Crystal & Space group & Theory & Remark & Result & observed \\
\hline
Bi$_2$MoO$_6$ & P2$_1$/c & HSE06 & of the electrons alone, at long wavelengths & refraction index 2.14; birefringence δ 0.0228 & - \\
rock-salt CaSe & Fm-3m & rev-vdW-DF2 & - & C33 118 GPa; C44 27.7 GPa; C66 27.7 GPa & - \\
Ba$_2$GdInSe$_5$ & Cmc2$_1$ & r2SCAN0 & - & calculated lowest direct bandgap 3.03 eV & band gap 2.24 eV (diffuse reflectance) \\
CsCl-type TmAu & Pm$\bar{3}$m & PBE0 & - & formation energy from the elements -0.90 eV per atom & - \\